Calculated properties

1. TiPt₃Si₃Ge [No. 6], +2% axial strain in the [010] direction: revTPSS calculated band gap 0.0 eV
2. MnCoPtNi [Pmm2], -0.5% biaxial strain in the (100) plane: DFT-LDA calculated band gap 0.0 eV
3. NaLi2O3 [Amm2]: r2SCAN+D4 calculated band gap 2.6 eV
4. Ga₅PAs₄ [No. 160], (0001)-plane biaxial strain: +1.5%, cell clamped out of plane: PBE+D3(BJ) calculated band gap 0.4 eV [experiment: unstrained Ga5PAs4 (alloy, F-43m): band gap 1.62 eV (300 K)]
5. Fe₃Co₂Pd [No. 65]: revPBE calculated band gap 0.0 eV
6. HfTiS4, sheet, +1% biaxial strain in its plane: GGA-PBEsol calculated band gap 0.5 eV
7. willemite-II silicon nitride [No. 220], sheared by +3.38% between the [001] and [110] axes: HSE06@PBE calculated band gap 5.3 eV [experiment: unstrained Si3N4 (amorphous): band gap 5.0 eV (approximate value)]
8. CSi₅N₈ [No. 166]: GFN1-xTB (tight binding) calculated band gap 0.6 eV
9. GeCS₄ [No. 82], in the GeSiS₄ lattice: GGA-PBEsol calculated band gap 1.8 eV
10. MnCoPd₃Ni₃ [No. 115], (001) plane strained biaxially by -0.5%: GGA-PBE calculated band gap 0.0 eV
11. 3C-silicon carbide [No. 216], (001) plane strained biaxially by -3%: SCAN calculated band gap 1.4 eV [experiment: unstrained SiC (β (cubic, diamond-type), F-43m): band gap 2.2 eV]
12. SnCSi [No. 6]: GGA-PBE calculated band gap 0.0 eV
13. PdPt₂ [No. 194], in the PdNi₂ lattice: GGA-PBE calculated band gap 0.0 eV
14. half-Heusler YNiBi [No. 216], (001) plane strained biaxially by +3%: r2SCAN+rVV10 (remark: doubtful: the gap is so narrow that the bands may be crossed or inverted) calculated band gap 0.1 eV
15. In₂GaAlAs₄ [No. 8]: GGA-PBEsol calculated band gap 0.2 eV
16. BaZrSi₂O₇ [No. 74]: GGA-PBE calculated band gap 2.1 eV
17. ZrS3 [P21/m], -2% biaxial strain in the (001) plane: HSE06@PBE calculated band gap 1.8 eV [experiment: unstrained ZrS3 (P21/m): band gap 2.0 eV (roughly, at an unstated temperature)]
18. ZnN₄H₈Br₂ [No. 12]: HSE06@PBE calculated band gap 5.7 eV
19. MgCdZn₂S₄ [No. 156], 10% unlike-species pairs, P3m1 ordering: GLLB-SC calculated band gap 3.0 eV
20. antifluorite sodium selenide [No. 225]: GGA-PBE calculated band gap 2.1 eV
21. HfTi₃O₈ [No. 12], sheared by +1.5% between the [100] and [010] axes: GW (G0W0 from PBE) (remark: doubtful: differences from other cells or methods may come from unequal k-meshes, smearings or other settings) calculated band gap 3.3 eV
22. Lu₂Si₃N₄O₃ [No. 113]: r²SCAN calculated band gap 3.1 eV
23. NbMo₃ [No. 10]: GGA-PBEsol calculated band gap 0.0 eV
24. diniobium nitride [No. 162], in the V₂N lattice: optB88-vdW calculated band gap 0.0 eV [experiment: unstrained Nb2N (hexagonal, P63/mmc): band gap 0 eV (a metal, no gap)]